Calculated properties

Within hybrid DFT (HSE06), the point defect Pb_{Al} (site 6 of 7) in InAl₇P₂As₆ (Pm) (1 out of 14) is found to have a computed widest gap near the Fermi level of 0.696 eV and a computed gap between filled and empty levels of 0.000 eV.

The point defect As_{P} (site 1 of 2) in α-P₃N₅ (C2/c) (1 out of 12) was studied in DFT (PBEsol), where its computed widest gap near the Fermi level equals 3.479 eV and its computed gap between filled and empty levels equals 3.479 eV. Experiment gives P3N5 (amorphous) an optical gap of 5.1 eV (film, approximate value).

The point defect Sb_{S} (site 4 of 4) in MgCd₅S₆ (R3) (16.7% Sb-doped) was studied in DFT (LDA), where its computed widest gap near the Fermi level equals 0.333 eV and its computed gap between filled and empty levels equals 0.000 eV.

MgCd5S5Se (P3m1) was studied in hybrid DFT (HSE06), where its computed widest gap near the Fermi level equals 1.872 eV and its computed gap between filled and empty levels equals 1.872 eV.

Within hybrid DFT (HSE06), the point defect Rh_{Zr} in Ruddlesden-Popper Ba₂ZrO₄ (I4/mmm) (1 out of 5) is found to have a computed widest gap near the Fermi level of 2.276 eV, a computed gap between filled and empty levels of 1.789 eV, a net spin moment of the cell of 1 μB and a largest spin moment on one atom of 0.683 μB.

Within r2SCANh, the point defect P_{As} in Cs₂SrCdAs₂ (P-4m2) (1 out of 16) is found to have a computed widest gap near the Fermi level of 1.429 eV and a computed gap between filled and empty levels of 1.429 eV.

Within DFT (r2SCAN), the point defect Sb_{Nb} in Ba₂LaNbO₆ (C2/m) (1 out of 4) is found to have a computed widest gap near the Fermi level of 3.695 eV and a computed gap between filled and empty levels of 3.695 eV.

Within hybrid DFT (HSE06), the point defect Va_{Pb}⁰ (site 2 of 2) in MgPb₃Sn₂Te₆ (P-1) (36-atom simulation cell) is found to have a computed widest gap near the Fermi level of 0.953 eV and a computed gap between filled and empty levels of 0.000 eV.

The point defect Sn_{Ge} in GeSi₁₁ (R3) (1 out of 4) was studied in hybrid DFT (HSE06), where its computed widest gap near the Fermi level equals 0.925 eV and its computed gap between filled and empty levels equals 0.925 eV.

The point defect Seᵢ⁰ in CdZn₇SeTe₇ (P1) (32-atom simulation cell) was studied in hybrid DFT (HSE06), where its computed widest gap near the Fermi level equals 1.490 eV and its computed gap between filled and empty levels equals 1.490 eV.

The point defect F_{O} (3-fold site) in Na₂BiSbO₄ (C2) (1 out of 16) was studied in hybrid DFT (HSE06), where its computed widest gap near the Fermi level equals 1.758 eV and its computed gap between filled and empty levels equals 0.000 eV.

Pd substituting for Ni (site 1 of 2) in Ni3V2O8 (Cmce) (1 in 6) was studied in hybrid DFT (HSE06) (remark: doubtful: the run may have ended in a false, metastable or unconverged electronic or spin state), where its computed widest gap near the Fermi level equals 1.482 eV, its computed gap between filled and empty levels equals 1.482 eV and its net spin moment of the cell equals 10 μB. In the lab, undoped Ni3V2O8 (Kagome staircase, Cmce) shows a band gap of 2.29 eV (single crystal, 300 K, optical absorption).

K2PdF4 (P4/mmm) was studied in DD-r2SCANH, where its computed widest gap near the Fermi level equals 7.453 eV and its computed gap between filled and empty levels equals 7.453 eV.

Hg substituting for Zn (site 2 of 2) in CdZn2Te3 (C2221) (1 in 8) was studied in DFT (LDA), where its computed widest gap near the Fermi level equals 0.893 eV and its computed gap between filled and empty levels equals 0.893 eV.

The point defect Hg_{Al} (site 2 of 3) in In₄Al₃P₃As₄ (Cm) (1 out of 9) was studied in DFT (PBEsol), where its computed widest gap near the Fermi level equals 0.580 eV and its computed gap between filled and empty levels equals 0.000 eV.

Within DD-r2SCANH, NaC₄N₃ (P-1) is found to have a computed widest gap near the Fermi level of 7.228 eV and a computed gap between filled and empty levels of 7.228 eV.

Within hybrid DFT (HSE06), the point defect Sn_{Ga} in Ag₂Ga₂Se₃Te (C2) (1 out of 8) is found to have a computed widest gap near the Fermi level of 0.721 eV and a computed gap between filled and empty levels of 0.000 eV.

The point defect Se_{W} in scheelite SrWO₄ (I4₁/a) (1 out of 4) was studied in hybrid DFT (HSE06), where its computed widest gap near the Fermi level equals 6.056 eV and its computed gap between filled and empty levels equals 6.056 eV.

Within r2SCAN+rVV10, B substituting for Cu in chalcopyrite CuGaS2 (I-42d) (1 in 8) (remark: doubtful) is found to have a computed widest gap near the Fermi level of 0.578 eV. In the lab, undoped CuGaS2 (chalcopyrite, I-42d) shows a band gap of 2.43 eV (direct).

A neutral As vacancy (next to 2 Al and 2 In) in In3Al2As5 (I-4m2) (30-atom cell) was studied in DFT (LDA), where its computed widest gap near the Fermi level equals 0.398 eV and its computed gap between filled and empty levels equals 0.000 eV.

The point defect Cuᵢ⁰ in PtS₂O₈ (C2/m) (33-atom simulation cell) was studied in HSE06+D3(BJ), where its computed widest gap near the Fermi level equals 2.570 eV, its computed gap between filled and empty levels equals 2.570 eV, its net spin moment of the cell equals 1 μB and its largest spin moment on one atom equals 0.685 μB.

Ba₂BiTaO₆ (R-3) was studied in r2SCAN+rVV10, where its computed widest gap near the Fermi level equals 2.885 eV and its computed gap between filled and empty levels equals 2.885 eV. When Ba2BiTaO6 (R-3) is measured, the band gap is 3.2 eV (film, 40 nm, optical absorption).

BaB₂VO₆ (R-3) was studied in r2SCANh (remark: doubtful), where its computed widest gap near the Fermi level equals 1.912 eV.

Within hybrid DFT (HSE06), K₂Li₂HfSe₄ (C2/m) is found to have a computed widest gap near the Fermi level of 1.869 eV and a computed gap between filled and empty levels of 1.869 eV.

The point defect Re_{Ta} (next to 3 N and 3 O) in TaNO (C2/m) (1 out of 12) was studied in hybrid DFT (HSE06), where its computed widest gap near the Fermi level equals 1.866 eV and its computed gap between filled and empty levels equals 1.301 eV. Measurements on undoped TaNO (C2/m) find an optical gap of 2.15 eV (roughly, at an unstated temperature).

Te substituting for S (site 3 of 3) in AgCd2GaS4 (Pmn21) (1 in 16) was studied in HISS, where its computed widest gap near the Fermi level equals 2.524 eV and its computed gap between filled and empty levels equals 2.524 eV. When undoped AgCd2GaS4 (Pmn21) is measured, the band gap is 2.28 eV (single crystal, 297 K, optical absorption edge).

2H-SnS₂ was studied in DFT (LDA), where its computed widest gap near the Fermi level equals 1.237 eV and its computed gap between filled and empty levels equals 1.237 eV. As measured, it has a band gap of 2.1 eV (berndtite).

Within PBEsol0, the point defect Lu_{Sc} in ScTaCo₂Bi₂ (Pmn2₁) (1 out of 4) is found to have a computed widest gap near the Fermi level of 1.726 eV and a computed gap between filled and empty levels of 1.726 eV.

Within DD-r2SCANH, Na₂B₂Se₇ (P-1) is found to have a computed widest gap near the Fermi level of 2.897 eV and a computed gap between filled and empty levels of 2.897 eV.

Te substituting for Bi (site 1 of 2) in BiS2 (C2/m) (1 in 12) was studied in DFT (LDA), where its computed widest gap near the Fermi level equals 0.697 eV and its computed gap between filled and empty levels equals 0.000 eV. When BiS2 (monoclinic high-pressure phase, C2/m) is measured, the band gap is 1.1 eV (powder, UV-Vis-NIR spectroscopy).

Within hybrid DFT (HSE06), CsSrF₃ (P4/mbm) is found to have a computed widest gap near the Fermi level of 8.434 eV and a computed gap between filled and empty levels of 8.434 eV.

Within DFT (r2SCAN), the point defect Al_{Mn} (site 2 of 2) in α-MnMoO₄ (25% Al-doped) (remark: not the ground state) is found to have a computed widest gap near the Fermi level of 0.974 eV and a computed gap between filled and empty levels of 0.155 eV.